Simulation summary

At the PBEsol level, Sc2AlB5N8 in Cm shows a ΔEf of -1.1 eV per atom.
At the PET-OMAD-S (machine-learned potential) level, the (001) face of molybdenum in Im-3m (4.7 Å thick film) shows a γ_surf of 3.6 J/m². Experiment gives Mo (Im-3m) a mean surface energy of 1.96 J/m² (at melting point).
According to PBEsol, the (101) face of thorium germanide (Th3Ge2) in P4/mbm (7.3 Å thick film) has a vacuum work function of 3.3 eV.
At the PET-OMAD-S (machine-learned potential) level, a neutral Ge vacancy in BaIn2SiGe in I4mm (25-atom cell, from the pure elements) (remark: doubtful: it relaxed to a cell whose proportions differ from the given one's by over 8%) shows a formation enthalpy of 0.3 eV.
At the PBE level, the (010) face of lanthanum gallium aluminum arsenide (La2GaAl2As) in Imm2 (8.7 Å thick film) shows a density of states N(E) averaged over approximately EF ± 0.2 eV of 0.560 states/eV per atom.
At the PET-OMat-S (machine-learned potential) level, the Au-Co-Ni-Sn compound AuCoNi2Sn4 in P2/m shows a G_Hill of 36.53 GPa, a VRH-averaged elastic modulus E of 97.94 GPa, a highest zone-center phonon frequency of the computed cell of 250.8 cm^-1, a mixing energy relative to AuNi3Sn4 and AuCo3Sn4 in the P2/m structure of -5.808 meV/atom, a Hill-averaged Poisson ratio of 0.340 and a longitudinal wave speed cL in a polycrystal of 4.013 km/s.
At the r2SCAN level, the (001) face of S-phase MgCuAl2 (3.5 Å thick film) (remark: doubtful: it includes the strain energy of another functional's geometry) shows a γ_surf of 1.6 J/m².
At the LDA+SOC level, the (11-20) surface of AlB2-type TaB2 in P6/mmm (9.3 Å film) shows a density of states N(E) averaged over approximately EF ± 0.2 eV of 0.284 states/eV per atom.
At the LDA level, vanadium dioxide in I4_1/amd shows a density of states N(E) averaged over approximately EF ± 0.4 eV of 0.689 states/eV per atom, a spin polarization around the Fermi energy of 69.45 % and a largest on-site spin moment of 0.931 Bohr magnetons.
According to PBE, In2AlPAs2 in P3m1 has an average volume per atom of 26 A^3/atom.
According to PBEsol, Zn5SSe4 in I-4m2 has a lattice parameter a of 3.950 Å, a c of 27.87 Å, a theoretical density of 5.153 g/cm³, a mean distance to the closest neighbouring atom of 2.409 Å and a shortest interatomic distance of 2.350 Å.
At the r²SCAN+D3(BJ) level, Bi(Si) (site 2 of 2) in α-silicon nitride in P31c (site fraction 1/12) (remark: doubtful) shows a net spin magnetic moment per cell of 1.001 Bohr magnetons.
At the PET-MAD-S 1.6 (machine-learned potential) level, ZrTiSn2 in Pmn21 shows a lowest zone-centre optic mode frequency (negative when imaginary) of 60.74 cm^-1.
According to MACE-MPA-0 (machine-learned potential), MgCd2ZnSe4 in I-4 has a stiffness matrix element C44 of 24.42 GPa, a highest zone-center phonon frequency of the computed cell of 259.1 cm^-1, a Hill-averaged Poisson ratio of 0.333, a longitudinal wave speed cL in a polycrystal of 3.749 km/s, a speed of sound (shear waves, polycrystal) of 1.876 km/s and a Debye temperature from elastic constants of 207.2 K.
According to PBE+D3(BJ), Cl(Se) (site 4 of 4) in Sn3S2Se4 in P3m1 (site fraction 1/16) has a lattice parameter a of 3.784 Å, a c of 17.92 Å, an average distance from the dopant site to its 3 nearest neighbors of 2.782 Å and a ΔV/V (per-atom volumes) of -0.291 %.
According to rev-vdW-DF2, a sheet of α-tin monoselenide in Pnma (1 layer thick) (remark: doubtful) has an electron effective mass m* of 0.12 m_e.
At the PBEsol level, a neutral Mo vacancy in TiMoN2 in P-3m1 (36-atom cell) shows a mean outward NN displacement Δr around the defect of 0.067 Å and a largest host-atom relaxation distance of 0.249 Å.
At the r²SCAN+D3(BJ)-ATM level, F(O) (next to 2 Zn) in tin zinc oxide (Sn3ZnO4) in Pmm2 (site fraction 1/16) (remark: doubtful: the moment doesn't fit the electron count, so bands are partly filled on this k-mesh) shows a theoretical energy separation between the highest filled and lowest empty states of 0.000 eV.
At the PBE level, neutral V(Al) in indium aluminum sulfide (InAlS3) in P6_3/mmc (relative to the pure elements, supercell of 30 atoms) (remark: doubtful: it includes the strain energy of another functional's geometry) shows a formation enthalpy of 4.2 eV.
According to LDA, the (001) face of tetragonal stannous fluoride (8.2 Å thick film) (remark: doubtful: it includes the strain energy of another functional's geometry) has a γ_surf of 0.4 J/m².
At the PBEsol level, ordered Mg0.25Zn0.75S in P3m1 shows a theoretical minimum direct band gap of 2.250 eV. When Mg0.25Zn0.75S (alloy, P63mc) is measured, the band gap is 3.95 eV (film, 300 K, optical transmission).
At the MEAM (force field) level, the Mn-Fe compound MnFe2 in Fmmm shows a lowest zone-centre optic mode frequency (negative when imaginary) of 102.2 cm^-1.
According to RPBE, the Nb-Cr-Ga compound Nb5CrGa2 in P-4m2 has a total magnetic moment per atom of 0.2 μB per atom.
At the PET-MAD-S 1.6 (machine-learned potential) level, neutral V(N) (site 2 of 2) in hafnium tantalum nitride (HfTaN2) in Amm2 (relative to the pure elements, supercell of 36 atoms) shows a formation enthalpy of 2.7 eV.
According to PBE, neutral V(O) (3-fold site) in barium lead zirconium oxide (BaPbZr2O6) in Amm2 (supercell of 30 atoms) has a theoretical max. energy gap near EF of 1.452 eV and a theoretical energy separation between the highest filled and lowest empty states of 0.766 eV.
According to MACE-MPA-0 (machine-learned potential), neutral Li(i) in ordered In0.5Al1.5O3 in R3 (relative to the pure elements, supercell of 40 atoms) has a formation enthalpy of 0.1 eV.
At the r²SCAN+D4 level, the (11-20) surface of GaAl2As3 in P3m1 (8.0 Å film) shows an EA of 4.1 eV.
According to PBE+D3(BJ), a sheet of As2Te3 in C2/m (1 layer) has an EA of 4.1 eV.
According to WC, the Sr-Sn-Pb compound SrSn2Pb in P4/mmm has a bulk modulus B of 43 GPa.
At the PBE+D3(BJ) level, a sheet of ScAsSe2Te in R3m (N = 3 layers) shows a mean distance to the closest neighbouring atom of 2.715 Å, an out-of-plane distance between the outermost atoms of 25.19 Å and an average interlayer distance d of 9.374 Å.
At the PET-OMAD-S (machine-learned potential) level, ordered Ge0.25Sn0.625Si0.125 in R3m (remark: doubtful: the cell and its end members may not have kept one structure) shows a mixing energy relative to GeSi3 and GeSn3 in the R3m structure of 38.18 meV/atom.
At the PBE level, high-temperature clinoenstatite (magnesium metasilicate) in C2/c shows a shortest interatomic distance of 1.608 Å.